Nb-Zn-Al compound NbZn₂Al (P4/mmm, no. 123)
functional: r2SCAN
modulus of rigidity (G): 93 GPa
Young's modulus E: 227 GPa

BaCuSF (P4/nmm)
functional: r²SCAN, at 300 K with vibrations
V(300 K) from r2SCAN with phonon contributions: 19.43 Å³/atom

Ag₂CdSiS₄ (Pc, no. 7)
functional: r2SCAN
computed energy gap: 1.86 eV
lab value: Ag2CdSiS4 (Pmn21): band gap 2.56 eV (powder, diffuse reflectance)

FeSi-type OsSi
functional: AFQMC on cohesion (against r²SCAN)
AFQMC correction to the cohesive energy: 0.36 eV atom⁻¹

barium manganese ruthenium oxide (BaMn₂Ru₄O₁₁) (C2/c, no. 15), double counting: fixed, bands: pbesol, kelvin: 600
functional: PBEsol+DMFT at 600 K with a fixed double counting
magnetic-ion contribution to the states at the poorer edge of the DMFT gap (0 if there is no gap or a wide band sets it): 0.00 %

lanthanum silver niobium oxide (LaAgNb₂O₇) (P4/mmm, no. 123)
functional: r2SCAN
cell volume per atom: 16.7 Å³/atom
lab value: LaAgNb2O7 (I41/acd): volume 14.63 Å³/atom (diffraction)

Ga₂AlAsSe₃ (Cm, no. 8)
functional: r²SCAN+rVV10
magnetization M: 0.00 Bohr magnetons per atom

zirconium niobium oxide (Zr₆Nb₂O₁₇) (C2, no. 5)
functional: r2SCAN
computed energy gap: 3.38 eV